At the PBE level, TaCu (Pm-3m) (started as CsCl type) shows a volume of 15.2 Å³/atom.
At the PBEsol level, Ga3PAs2 (P6_3mc, #186) shows a calculated band gap of 0.73 eV.
At the PBE level, Ba2SrTi3O9 (Cmmm, #65) (uniaxially strained by -2.25% along [001], zero transverse strain) shows an electron effective mass of 0.59 m_e.
According to MACE-MPA-0 (machine-learned potential), rock-salt InN (at the lattice parameters of ScN) has a bulk modulus of 321 GPa. In the lab, InN (rock-salt, Fm-3m) shows a bulk modulus of 163 GPa (high-pressure phase, zero-pressure value, energy-dispersive XRD).
According to PBE+D3(BJ), Mo4S5Se3 (P3m1) (-1% biaxial strain in the (0001) plane) has an electron effective mass of 0.59 m_e.
According to LDA, Cd2Mg2ZnTe5 (R3m, #160) has a hole mass (harmonic mean over directions) of 0.228 m_e.
At the MS2 level, Li2TiWO6 (R3) shows a calculated band gap of 3.90 eV.
At the PBE level, Co3NiSi8 (I4/mmm, #139) (-0.75% axial strain in the [110] direction) shows a density of states within about 0.4 eV of the Fermi level of 0.275 states/eV per atom, an energy relative to the unstrained cell of 0.442 meV/atom and a uniaxial stress, positive in tension of -1.473 GPa.
According to PBE, SnGeSi4 (P3m1, #156) (+1.5% axial strain in the [1-100] direction) has a lattice constant a of 4.079 Å, a lattice constant c of 9.894 Å, a density of 3.570 g/cm³, a mean distance to the nearest neighbour of 2.427 Å, a shortest distance from Sn to its first shell of neighbours of 2.540 Å and a longest distance from Sn to its first shell of neighbours of 2.625 Å.
According to r2SCAN+rVV10, chalcopyrite AgInS2 (I-42d, #122) (biaxial ε_∥ = -1%, (110) plane) has a calculated smallest direct gap of 0.777 eV. Experimentally, unstrained AgInS2 (chalcopyrite, I-42d) has a band gap of 1.9 eV (direct, at unspecified low temperature, electroreflectance).
At the LDA level, InAl5N6 (P3m1, #156) (biaxial ε_∥ = -1.6%, (0001) plane) shows a strain normal to the (0001) plane of 0.949 %.
According to LDA (VWN), PbCdS2 (P4/mmm) has a density of states within about 0.2 eV of the Fermi level of 0.151 states/eV per atom and a mean Fermi velocity of 6.039 10⁵ m/s.
According to PBE, ordered In0.5Ga0.5Sb (F-43m, #216) (remark: doubtful: it includes the strain energy of another functional's geometry) has a formation energy of -0.12 eV/atom.
At the PBE level, MoRu3 (Imm2) (+0.75% uniaxial strain along [001]) shows a density of states within about 0.2 eV of the Fermi level of 0.854 states/eV per atom and a mean Fermi velocity of 4.927 10⁵ m/s.
At the SevenNet-l3i5 (machine-learned potential) level, SrCaCu2S4 (P4/mmm, #123) shows a formation energy of -1.03 eV/atom.
At the PET-OMAD-S (machine-learned potential) level, KAu5 (P6/mmm) shows a volume of 20.7 Å³/atom. As measured, KAu5 (P6/mmm) has a volume of 20.75 Å³/atom (diffraction).
According to PBE, a 2D form of NbSn2SSe5 has a mean distance to the nearest neighbour of 2.607 Å, a height between the outermost atoms of 3.380 Å, a lattice constant a of 3.721 Å, a lattice constant b of 20.21 Å and a mean distance from the Nb site to its 6 nearest neighbours of 2.626 Å.
According to PBEsol, SrHfO3 (Imma, #74) has an electron effective mass of 0.56 m_e.
According to PBE, PtCu3Sn4 (P2/m) has a density of states within about 0.2 eV of the Fermi level of 0.331 states/eV per atom.
At the LDA level, ordered Cd0.5Hg0.5Br2 (P-4m2, #115) shows a lowest optical phonon at the zone centre (negative if imaginary) of 15.98 cm⁻¹.
At the PBE level, Zr3NiSi4 (Pm, #6) shows a density of states within about 0.2 eV of the Fermi level of 0.533 states/eV per atom.
At the PBEsol level, baddeleyite-type TiO2 (P21/c) (+2% biaxial strain in the (100) plane) shows an energy relative to the unstrained cell of 8.987 meV/atom and a mean in-plane stress, positive in tension of 7.327 GPa.
According to PBEsol, ordered Ge0.875Si0.125 (C2/m, #12) (biaxial ε_∥ = +1%, (001) plane) has an energy relative to the unstrained cell of 2.224 meV/atom and a mean in-plane stress, positive in tension of 1.598 GPa.
According to PBEsol, Heusler Ni2MnSn has a lattice constant a of 5.962 Å, a density of 9.121 g/cm³ and a mean distance to the nearest neighbour of 2.582 Å. Experimentally, Ni2MnSn (Fm-3m) has a = 6.05 Å (L2_1 Heusler).